Calculated properties

Calculations on ordered AlP0.5As0.5 (No. 31) with DFT (PBEsol) yield a volume of 21.6 Å3/atom. Calculations on NbWFe2Ga4Ge4 (I-42m) with DFT (LDA) (remark: not the ground state) yield a heat of formation of -0.07 eV/atom. Calculations on CoNi4Si10 (R-3m) (-1.5% uniaxial strain along [0001]) with DFT (PBEsol) yield a density of electronic states g(E) within roughly 0.4 eV on either side of the Fermi level of 0.228 states/eV per atom, a strain energy E_s of 2.426 meV atom⁻¹ and an axial stress under uniaxial loading (tensile positive) of -4.069 GPa. Calculations on CsCl-type AgLa (-1% biaxial strain in the (001) plane) with DFT (r2SCAN) yield a calculated band-gap energy of 0.00 eV. In the lab, unstrained AgLa (Pm-3m) shows a band gap of 0 eV (a metal, no gap). With DFT (PBEsol), we obtain for Cu3Mn (No. 47) an a of 2.505 Å, a unit cell dimension b of 3.675 Å, a c of 5.114 Å, a volumetric mass density of 8.660 g cm⁻³, an average nearest-neighbour interatomic distance of 2.505 Å and a min. Mn–1NN distance of 2.505 Å. With PBE+D3, we obtain for InAl3P2Sb2 (Pm) a volume of 26.0 Å3/atom. Calculations on alpha-SnO (No. 129) (-1% biaxial strain in the (001) plane) with r2SCAN+rVV10 yield a density of electronic states g(E) within roughly 0.2 eV on either side of the Fermi level of 0.041 states/eV per atom. With DFT (PBEsol), we obtain for AgLi5AlSn (No. 160) (-2.4% uniaxial strain along [0001], other dimensions held) a density of electronic states g(E) within roughly 0.2 eV on either side of the Fermi level of 0.321 states/eV per atom, a strain energy E_s of 3.285 meV atom⁻¹ and an axial stress under uniaxial loading (tensile positive) of -2.467 GPa. Calculations on WTi3Si4 (No. 25) with DFT (LDA) yield a density of electronic states g(E) within roughly 0.2 eV on either side of the Fermi level of 0.530 states/eV per atom. With DFT (PBEsol), we obtain for SiC (P63/mmc) a volumetric mass density of 3.965 g cm⁻³, an average nearest-neighbour interatomic distance of 2.033 Å, an a of 2.859 Å, a c of 4.744 Å and a d_min(Si–any atom) of 2.033 Å. Measurements on SiC (phase not stated) find a density of 3.21 g/cm³ (pore-free). Calculations on pyrite-type SnO2 (No. 205) with DFT (r2SCAN) (remark: doubtful: it includes the strain energy of another functional's geometry) yield a heat of formation of -1.79 eV/atom. As measured, SnO2 (rutile, P42/mnm) has a formation enthalpy of -138.8 kcal/mol. With mBJ, we obtain for MgScGaO4 (No. 160) (-1.5% biaxial strain in the (0001) plane) an electron band mass of 0.56 m₀. With MACE-MPA-0 (machine-learned potential), we obtain for Mg4Ir10CoNiB4 (No. 83) (-1.2% biaxial strain in the (001) plane) a volume of 12.7 Å3/atom. With vdW-DF-cx, we obtain for Sr2RuSnO6 (No. 123) a density of electronic states g(E) within roughly 0.2 eV on either side of the Fermi level of 0.455 states/eV per atom and a largest single-site spin moment (m_max) of 0.000 μB. With DFT (PBEsol), we obtain for ordered Ge0.625Si0.375 (No. 8) a hole effective mass (harmonic mean over directions) of 0.114 m₀. With DFT (PBEsol), we obtain for MgZnTe2 (P3m1) (-1.2% biaxial strain in the (0001) plane) a calculated min. direct gap of 1.421 eV.